{"compound": "Sr2MgZrO5", "space_group": "Ima2", "method": "HSE06 hybrid DFT", "calculated smallest direct band-gap energy Eg,dir [eV]": 4.95}
{"compound": "NaCuS", "space_group": "Fddd, orthorhombic", "method": "HSE06 hybrid DFT", "calculated smallest direct band-gap energy Eg,dir [eV]": 3.07}
{"compound": "Cs3MgInSn3", "space_group": "Pmn21, orthorhombic", "method": "DFT (PBE)", "calculated smallest direct band-gap energy Eg,dir [eV]": 0.73}
{"compound": "half-Heusler TiPdGe", "method": "HSE06 hybrid DFT", "calculated smallest direct band-gap energy Eg,dir [eV]": 2.01}
{"compound": "PdICl", "space_group": "Pca21, orthorhombic", "method": "HSE06 hybrid DFT", "calculated smallest direct band-gap energy Eg,dir [eV]": 1.68}
{"compound": "Rb5TlO4", "space_group": "Pmmn", "method": "r2SCAN meta-GGA", "calculated smallest direct band-gap energy Eg,dir [eV]": 1.68}
{"compound": "α-quartz SiO2", "space_group": "P3221, trigonal", "measured": "SiO2 (P42/mnm): optical gap 8.75 eV (single crystal, 290 K, optical absorption threshold)", "method": "HSE06 hybrid DFT", "calculated smallest direct band-gap energy Eg,dir [eV]": 8.08}
{"compound": "LiBeSb", "space_group": "P63mc", "method": "HSE06 hybrid DFT", "calculated smallest direct band-gap energy Eg,dir [eV]": 1.73, "D_calc [g/cm3]": 4.58, "energy relative to competing phases [meV atom⁻¹]": 18}
{"compound": "Fe7O10", "space_group": "C2/m, monoclinic", "method": "r2SCAN+U", "calculated smallest direct band-gap energy Eg,dir [eV]": 0.93}
{"compound": "Ta2Mo2O11", "space_group": "R-3m, rhombohedral", "method": "HSE06 hybrid DFT", "calculated smallest direct band-gap energy Eg,dir [eV]": 4.06}
{"compound": "monoclinic BaBiO3", "space_group": "C2/m, monoclinic", "method": "HSE06 hybrid DFT", "calculated smallest direct band-gap energy Eg,dir [eV]": 1.77}
{"compound": "Cs2NaAcI6", "space_group": "P21/c, monoclinic", "method": "HSE06 hybrid DFT", "calculated smallest direct band-gap energy Eg,dir [eV]": 4.55}